| compound | symmetry | case | functional | remark | result | expt. |
|---|---|---|---|---|---|---|
| monoclinic ordered PbS0.8Se0.2 | C2/m | - | AM05 | doubtful: it includes the strain energy of another functional's geometry | formation energy -0.51 eV per atom | - |
| trigonal Al2SrC2 | P-3m1 | +1% biaxial strain in the (0001) plane | r²SCAN | - | energy relative to the unstrained cell 2.559 meV/atom; mean in-plane stress, positive in tension 2.905 GPa | - |
| rhombohedral Be2Cd2S3Se | R3m | -0.5% uniaxial strain along [1-100] | r2SCAN+rVV10 | - | energy relative to the unstrained cell 0.112 meV/atom; uniaxial stress, positive in tension -0.356 GPa | - |
| Be3N2 | P63/mmc | - | GGA-PBEsol | - | static dielectric constant 18.9 | - |
| hexagonal SrCa2Cl6 | P-62m | on the lattice of Ca2SrBr6 | GGA-PBEsol | - | calculated band gap 4.23 eV | - |
| tetragonal LuMgNO | P4/mmm | - | GGA-PBEsol | - | elastic Debye temperature 579.5 K | - |
| cubic GaInTi6N2 | Fm-3m | - | DFT-LDA | - | volume 13.5 Å³ per atom | - |
| rhombohedral ZnCuPdCa | R3m | - | PET-MAD-S 1.6 (machine-learned potential) | without LO-TO splitting | highest zone-center phonon 220 cm⁻¹ | - |
| L10 MnIr | P4/mmm | +0.75% uniaxial strain along [001] | GGA-PBEsol | - | volume 12.7 Å³ per atom | unstrained MnIr (P4/mmm): volume 13.53 Å³/atom (diffraction) |
| tetragonal CuHfGeSi | P4/nmm | - | MS-B86bl | - | volume 15.5 Å³ per atom | - |
| orthorhombic ZnHgMg2TeSe3 | Pmm2 | - | RS-DDH | - | calculated band gap 1.98 eV | - |
| trigonal CuNiSb2 | P-3m1 | -1% biaxial strain in the (11-20) plane | HSEsol | - | volume 17.5 Å³ per atom | unstrained CuNiSb2 (P-3m1): volume 18.26 Å³/atom (diffraction) |
| orthorhombic Ge2ZrTiO8 | Cmm2 | - | GGA-PBEsol | - | bulk modulus 218 GPa | - |
| monoclinic PtBaAs2O8 | C2/m | - | LMBJ | doubtful | electron effective mass 1.64 electron masses | - |
| La3LuAg4O4 | I4mm | - | GGA-PBEsol | - | volume 19.6 Å³ per atom | - |
| In3N2P | P3m1 | +3% uniaxial strain along [11-20], other dimensions held | HISS | - | energy relative to the unstrained cell 8.975 meV/atom; uniaxial stress, positive in tension 5.184 GPa | - |
| tetragonal InSc2YN4 | P4/mmm | - | GGA-PBEsol | - | formation energy -1.40 eV per atom | - |
| In2Ga2AlSb5 | R3m | - | HSE | - | volume 31.4 Å³ per atom | - |
| Pt3Cu2 | R-3m | - | PET-OMat-S (machine-learned potential) | - | shear modulus (Hill average) 72.90 GPa; Young's modulus (Hill average) 195.1 GPa; elastic constant C11 348.1 GPa; elastic constant C12 142.4 GPa; elastic constant C13 133.6 GPa; elastic constant C33 298.1 GPa | - |
| tetragonal ordered Zn0.5Cd0.5O | P4/mmm | - | r²SCAN | - | lowest optical phonon at the zone centre (negative if imaginary) -101.1 cm⁻¹ | - |
| tetragonal AuNiTi2 | P4mm | -1.2% biaxial strain in the (100) plane | DFT-LDA | - | volume 14.1 Å³ per atom | - |
| orthorhombic Co2C (dicobalt carbide) | Pnnm | - | WC | - | volume 8.9 Å³ per atom | volume 9.38 Å³/atom (diffraction) |
| orthorhombic VMgO3 | Cmcm | - | SCAN+rVV10 | - | electron effective mass 2.20 electron masses | - |
| tetragonal InCuZnMgS4 | I-4 | +6.75% shear strain between [001] and [110] | MACE-MPA-0 (machine-learned potential) | - | energy relative to the unstrained cell 11.10 meV/atom; shear stress 2.416 GPa | - |
| α-AuO2F6 | - | at 3 GPa | vdW-DF-C09 | - | largest spin moment on one atom 0.500 μB | - |
| cubic GaY3N | Pm-3m | +1.6% uniaxial strain along [001] | HSE | - | calculated band gap 0.00 eV | - |
| orthorhombic AgCdCaBa | Amm2 | - | GGA-PBEsol | - | Poisson's ratio (Hill average) 0.317; longitudinal speed of sound in a polycrystal 2.776 km/s; transverse speed of sound in a polycrystal 1.438 km/s; elastic Debye temperature 150.8 K | - |
| Li2LaBiSe2S2 | P2/m | - | SOGGA | doubtful: it includes the strain energy of another functional's geometry | formation energy -1.20 eV per atom | - |
| tetragonal NaHS (sodium sulfhydrate) | I4mm | - | GGA-PBEsol | - | volume 18.7 Å³ per atom | - |
| cubic RbCsS | F-43m | - | PET-MAD-S 1.6 (machine-learned potential) | - | bulk modulus 16 GPa | - |
| L21 GaCo2Ti | - | - | SevenNet-l3i5 (machine-learned potential) | - | volume 12.4 Å³ per atom | volume 12.47 Å³/atom (diffraction) |
| orthorhombic Co2V | Immm | - | PET-OMat-S (machine-learned potential) | - | bulk modulus 192 GPa | - |